| Formula | Symmetry | System | Functional | Remark | Result | lab value |
|---|---|---|---|---|---|---|
| LaRhGe₂ | Cmcm, orthorhombic | - | r2SCAN | - | magnetic moment 0.00 μB/atom | - |
| CsZr2I5 | P-1 | - | r2SCAN+rVV10 | - | bulk modulus B 18 GPa | - |
| HfNb₃N₆ | P2₁/m, monoclinic | - | r2SCAN | - | magnetic moment 0.00 μB/atom | - |
| Ti2AgC | P63/mmc | - | r2SCAN | the magnetic order is undecided | magnetic moment 0.14 μB/atom | - |
| copper(I) dicyanamide | Cmcm, orthorhombic | - | HSE06 | - | computed bandgap 3.40 eV | - |
| YPbGe₂ | Cmcm, orthorhombic | - | LDA | - | ΔHf -0.43 eV per atom | - |
| Sr5NiPd2Zn2 | Cmcm | - | r2SCAN | - | atomic volume 28.7 Å3/atom | - |
| Lu₂CdSe₄ | Imma, orthorhombic | (001) surface | r2SCAN+rVV10 | may be polar | surface energy σ 0.65 J/m2 | - |
| TlNb8P4Se8 | P-6m2 | - | r2SCAN+rVV10 | - | energy above the lowest-energy combination of other phases 18 meV atom⁻¹ | - |
| Cs₂Hf₉N₁₂ | P2₁/c, monoclinic | - | r2SCAN+rVV10 | - | ΔHf -1.77 eV per atom | - |
| Ti₂Ru₄SnGe | P4/mmm, tetragonal | (111) surface | r2SCAN | - | surface energy σ 2.52 J/m2 | - |
| defect chalcopyrite cadmium aluminum selenide | I-4, tetragonal | - | DD-r2SCANH with spin-orbit coupling | - | computed bandgap 3.55 eV | band gap 3.08 eV (13 K, optical energy gap) |
| TiGe₂O₆ | Cc, monoclinic | (101) surface | r2SCAN | - | surface energy σ 0.77 J/m2 | - |
| AlTiTe₃Cl | P2/m, monoclinic | - | r2SCAN+D4 | - | magnetic moment 0.00 μB/atom | - |
| Ni₄Pt₅ | C2/m, monoclinic | (310) surface | r2SCAN | - | work function φ 5.15 eV | - |
| Rb2Cd2BrCl5 | Pmc21 | (011) surface | r2SCAN+rVV10 | - | surface energy σ 0.33 J/m2 | - |
| Li₂BiSbO₆ | P2/c, monoclinic | (11-1) surface | r2SCAN | - | surface energy σ 1.03 J/m2 | - |
| Ni₄Al₅O | P-4m2, tetragonal | (001) surface | r2SCAN | - | surface energy σ 0.06 J/m2 | - |
| CrMnFeAl₃Si₃ | C2/m, monoclinic | - | r2SCAN | - | bulk modulus B 181 GPa | - |
| Tl₃InO₆ | Ia-3, cubic | - | r2SCAN | - | computed bandgap 0.05 eV | - |
| CuNiO₂ | I4₁/amd, tetragonal | - | r2SCAN+U | - | calculated density 6.82 g/cm^3; energy above the lowest-energy combination of other phases 74 meV atom⁻¹ | - |
| LaDy₅Al₆O₁₈ | Pmc2₁, orthorhombic | - | r2SCAN | 4f moments left out | magnetic moment 0.00 μB/atom | - |
| ZnAl2SnAs4 | I-42m | (102) surface | r2SCAN+rVV10 | - | ionisation energy 5.38 eV | - |
| NiIrGe2 | P21/m | (011) surface | PET-MAD, on structures that it relaxed and DFT didn't | on (011), next to Ir and Ni | activation energy for dissociative chemisorption of H₂(g) (ML potential energies and geometries) 0.20 eV; ETS for H₂ dissociation (relaxed and evaluated with an ML potential) 0.20 eV | - |